Q: What does rigid-ion Morse (force field) give for Mg2 O3 Zn1(100) surface (C2/m) (6.4 Å thick layer)?
A: The surface energy σ is 1.1 J/m2.

Q: What does SevenNet-l3i5 (machine-learned potential) give for a phosphorus-for-carbon substitution (site 4 of 4) in C7 Ta6 Zr1 (C2/m) (substituted fraction x = 1/21)?
A: The substitution energy is 0.5 eV.

Task: estimate the optB88-vdW result for a neutral Sb interstitial in ScSb3Se4Te2 (Cm) (30-atom cell, from the pure elements) (remark: doubtful: it includes the strain energy of another functional's geometry).
Answer: formation energy E_f 3.4 eV

Task: estimate the DFT (LDA) result for MnCoAlIn (Imma).
Answer: N(E) within ~0.4 eV of EF 0.896 states/eV per atom, spin polarisation of the electronic states near the Fermi level -30.79 % and highest spin magnetic moment among all atomic sites 2.946 Bohr magnetons

Q: What does DFT (PBEsol) give for Ga substituting for Si (site 1 of 2) in Ge3Si (P3m1) (1 in 8)?
A: The lattice parameter a is 3.967 angstrom, the c lattice constant is 13.05 angstrom, the mean dopant–neighbour distance over the 4 closest atoms is 2.427 angstrom and the relative change in volume per atom is 0.443 %.

Task: estimate the LAK result for a sheet of In4 S1 Se2 Te1 (remark: doubtful: it includes the strain energy of another functional's geometry).
Answer: enthalpy of mixing from the two-dimensional end members In₄Se₃S and In₄Te₃S of the same structure type 1.375 meV per atom

Task: estimate the DFT (PBEsol) result for Pd4 S1 Te7 (R3) (remark: doubtful: it includes the strain energy of another functional's geometry).
Answer: formation energy referenced to the Pa-3 phases of PdTe₂ and PdS₂ 33.19 meV per atom

Q: What does optB88-vdW give for In substituting for Si in Y5Si3 (P63/mcm) (1 in 12)?
A: The N(E) within ~0.4 eV of EF is 0.693 states/eV per atom.

Q: What does DFT (LDA) give for the (010) surface of AgCuO2 (C2/m) (5.7 Å film)?
A: The workfunction is 6.3 eV.

Q: What does DFT (PBEsol) give for a neutral Cu-on-Au antisite in AuCuSn2 (P-6m2) (32-atom cell)?
A: The mean outward NN displacement Δr around the defect is -0.081 angstrom and the largest displacement of a host atom is 0.098 angstrom.

Experiment gives Mg1 S1 (Fm-3m) a volume of 17.61 Å³/atom (diffraction).
Task: estimate the DFT (r2SCAN) result for Mg1 S1 (F-43m).
Answer: V/N 23 Å^3/atom

Task: estimate the DFT (PBE) result for Ag1 P1 S3(110) surface (C2/m) (22.6 Å thick layer).
Answer: surface energy σ 0.0 J/m2

Q: What does DFT (PBEsol) give for TaCo2Cu (P3m1)?
A: The V/N is 13 Å^3/atom.

Q: What does DFT (PBEsol) give for the (010) surface of Pb3Sn2S5 (C2/m) (8.4 Å film) (remark: doubtful: it includes the strain energy of another functional's geometry)?
A: The surface energy σ is 0.3 J/m2.

When La2 O6 Ti1 Zn1 (P21/c) is measured, the band gap is 3.9 eV (powder, diffuse reflectance).
Task: estimate the hybrid DFT (HSE06) result for La2 O6 Ti1 Zn1 (R-3).
Answer: calculated largest eigenvalue gap in the neighborhood of the Fermi level 4.828 eV and calculated highest occupied to lowest unoccupied eigenvalue gap 4.828 eV

Q: What does DFT (r2SCAN) give for a platinum-for-nickel substitution in Co1 Ni1 Si4 (P4/mmm) (substituted fraction x = 1/4)?
A: The substitution energy is 0.2 eV.

Task: estimate the DFT (LDA) result for In1 Li1 O1(110) surface (P4/mmm) (10.4 Å thick layer).
Answer: workfunction 4.3 eV

Task: estimate the DFT (r2SCAN) result for D03 Cu₃Al (remark: doubtful: the k-mesh, or the interpolation on it, may be too coarse).
Answer: N(E) within ~0.4 eV of EF 0.263 states/eV per atom

As measured, Ga1 Te2 Tl1 (I4/mcm) has a band gap of 1.2 eV (indirect).
Q: What does GW (G0W0@PBE) give for Ga1 Te2 Tl1 (I4/mcm)?
A: The calculated energy band gap is 1.1 eV.

Task: estimate the DFT (LDA) result for a sheet of Hf4 S5 Se3 (Cm) (2-layer stack).
Answer: E_vac − E_CBM 5.5 eV

As measured, Cs2SnCl6 (Fm-3m) has an optical gap of 4.89 eV (powder, diffuse reflectance).
Q: What does r2SCAN+rVV10 give for vacancy-ordered double perovskite Cs₂SnCl₆ (Fm-3m)?
A: The calculated minimum direct energy gap is 3.171 eV.

Task: estimate the DFT (LDA) result for Al3 Ga2 In3 N8 (P3m1).
Answer: calculated largest eigenvalue gap in the neighborhood of the Fermi level 0.441 eV and calculated highest occupied to lowest unoccupied eigenvalue gap 0.441 eV

Task: estimate the LAK result for a sheet of CdI2-type SnSe₂ (2-layer stack).
Answer: VBM depth below vacuum 6.3 eV

Task: estimate the DFT (PBEsol) result for C3 Nb2 Ta2 (R3m).
Answer: N(E) within ~0.4 eV of EF 0.358 states/eV per atom